Computed values

Within PBE, rhombohedral VTaCSi (R3m, #160) (biaxial ε_∥ = +1.5%, (0001) plane) is found to have a lattice strain Δd/d_0 of the (0001) planes of -1.690 %.

Within PBEsol, tetragonal barium copper sulfur fluoride (P4/nmm, #129) (in the unit cell of BaCuSeF) (remark: without LO-TO splitting) is found to have a maximum zone-center phonon frequency (no LO-TO splitting) of 268 1/cm.

Within LDA, monoclinic Zn3MgO4 (Cm, #8) is found to have a theoretical direct band gap of 1.285 eV. Experimentally, Zn3MgO4 (alloy, P63mc) has a band gap of 3.83 eV (film, optical absorption).

Within HSE06@PBE, lithium niobite (LiNbO2) is found to have a theoretical direct band gap of 2.431 eV.

monoclinic InSc4YN6 (Cm, #8) was studied in PBEsol, where its formation energy from the elements equals -1.64 eV atom⁻¹.

orthorhombic Ga2CdAs2 (Cmmm, #65) was studied in PBE+D3(BJ), where its formation energy from the elements equals 0.10 eV atom⁻¹.

Within GFN1-xTB (tight binding), cubic ZrSi5N8 (F-43m, #216) (remark: doubtful) is found to have an electron band mass of 4.51 m_e.

Within MACE-MPA-0+D3(BJ) (machine-learned potential), tetradymite-type Sb2SeTe2 (R-3m) (+1.5% biaxial strain in the (0001) plane) is found to have a cell volume per atom of 30.0 Å^3/atom. Experimentally, unstrained Sb2SeTe2 (R-3m) has a volume of 30.32 Å³/atom (302 K, diffraction).

Within LAK, tetragonal InScN2 (P4/mmm, #123) (+0.5% [110] uniaxial strain) is found to have an electron band mass of 0.14 m_e.

Within r2SCAN, rhombohedral Pb2SSe (R-3m, #166) is found to have a c33 of 82.76 GPa, a c44 of 47.74 GPa, a polycrystalline Poisson's ratio ν (Hill average) of 0.264, a polycrystalline longitudinal elastic wave velocity v_l of 3.553 km s⁻¹, a v_t (polycrystal) of 2.011 km s⁻¹ and a Θ_D (elastic) of 219.8 K.

tetragonal yttrium scandate (I4/mcm, #140) was studied in mBJ, where its theoretical direct band gap equals 4.226 eV.

Within r2SCAN, cubic BiTl (Pm-3m, #221) (P = 1.5 GPa) is found to have a cell volume per atom of 29.9 Å^3/atom.